In experiments on Ca2CoWO6 (P21/c), the volume is 11.67 Å³/atom (diffraction).
Q: What does r²SCAN+U give for Ca2CoWO6 (space group P21/c)?
A: The atomic volume is 11.7 Å3/atom.